Simulation summary

PBEsol predicts that La2S2Te (space group I4/mmm) (at 4 GPa) (remark: doubtful) has a low-frequency dielectric constant of 29.
PBEsol predicts that wurtzite AlP (at 8 GPa) has a low-frequency dielectric constant of 10. Experiment gives AlP (F-43m) at ambient pressure a static permittivity of 9.8 (compilation).
PBE predicts that rhombohedral ordered Na₀.₅Li₀.₅TaO₃ (space group R3) has a low-frequency dielectric constant of 50.
PBEsol predicts that trigonal SnSi₅C₆ (space group P31m) has a low-frequency dielectric constant of 11.
PBE gives tetragonal ordered Ba₀.₅Sr₀.₅F₂ (space group P4/mmm) (+2% biaxial strain in the (100) plane, other dimensions held) a low-frequency dielectric constant of 10.
PBEsol gives Mg3Zn2CdS3Se3 (space group P31m) (+2.4% uniaxial strain along [0001], other dimensions held) a low-frequency dielectric constant of 9.
PBEsol+D3(BJ)-ATM gives zinc-blende BeS (space group F4̄3m) (-1% uniaxial strain along [001]) a low-frequency dielectric constant of 7.
PBE gives sinoite (Si₂N₂O) (at 10 GPa) a low-frequency dielectric constant of 6. In experiments on Si2N2O (Cmc21), the static permittivity is 6.1 (ceramic, sintered with lithium oxide additive).
PBEsol predicts that K2HF (space group P4/mmm) (+1% biaxial strain in the (110) plane) has a low-frequency dielectric constant of 8.
PBEsol predicts that vacancy-ordered double perovskite Cs₂TeCl₆ (space group Fm3̄m) has a low-frequency dielectric constant of 7.
PBE+D3(BJ) predicts that rhombohedral SbI₃ (-0.5% biaxial strain in the (0001) plane) has a low-frequency dielectric constant of 16. When unstrained SbI3 (R-3) is measured, the static permittivity is 9.1 (at 375 MHz).
PBE predicts that t-ZrO₂ (-0.75% biaxial strain in the (110) plane) has a low-frequency dielectric constant of 72. In the lab, unstrained ZrO2 (tetragonal, P42/nmc) shows a static permittivity of 26 (ceramic, 298 K, at 100 kHz).